Formula & Symmetry & Case & experiment & Method & Remark & Result \\
\hline
ordered In₀.₇₅Ga₀.₂₅P & P4̄3m, no. 215 & - & - & DFT-r2SCAN & - & mean atomic volume 24.3 Å³/atom \\
δ-NNb & - & at 3 GPa & - & PET-OMAD-S (machine-learned potential) & without LO-TO splitting & maximum zone-center phonon frequency (no LO-TO splitting) 448 1/cm \\
Hf5S3Se7 & P3m1 & - & - & rev-vdW-DF2 & - & density 7.073 g cm⁻³; mean distance to the closest neighbouring atom 2.621 angstrom; a 3.700 angstrom; average Hf-site bond length (6 nearest neighbors) 2.634 angstrom \\
cubic O₃SrTi & Pm3̄m, no. 221 & - & shear modulus 116.8 GPa, Young's modulus 285 GPa, C11 316 GPa (cubic, single crystal, 298 K, adiabatic), C12 103 GPa (cubic perovskite, 298 K), C44 123.5 GPa (cubic perovskite, single crystal, 295 K), Poisson's ratio 0.226 (perovskite, 298 K, Hill average of single-crystal elastic constants, ultrasonic pulse) & MACE-MPA-0 (machine-learned potential) & - & Hill-averaged shear modulus GH 108.2 GPa; isotropic Young's modulus in the Voigt–Reuss–Hill (VRH) scheme 268.9 GPa; C11 313.9 GPa; C12 103.9 GPa; C44 110.5 GPa; νH 0.242 \\
α-V2O5 & Pmmn & -3.6% biaxial strain in the (001) plane & - & DFT-r2SCAN & - & directionally averaged hole effective mass (harmonic mean) 3.520 m_0; strain energy 27.55 meV atom⁻¹; mean biaxial stress (tension positive) -9.699 GPa \\
PbO & - & sheet & - & DFT-PBE & - & IP 4.51 eV \\
ordered Mg₀.₅Zn₀.₅Se & R3̄m, no. 166 & at 0.5 GPa & - & HSE06@PBE & doubtful: the step to a band edge, which was taken from another method's bands, may not hold here & theoretical band gap 1.11 eV \\
ClLaO & P4/nmm, no. 129 & - & volume 19.46 Å³/atom (diffraction) & PET-OMat-S (machine-learned potential) & - & mean atomic volume 19.9 Å³/atom \\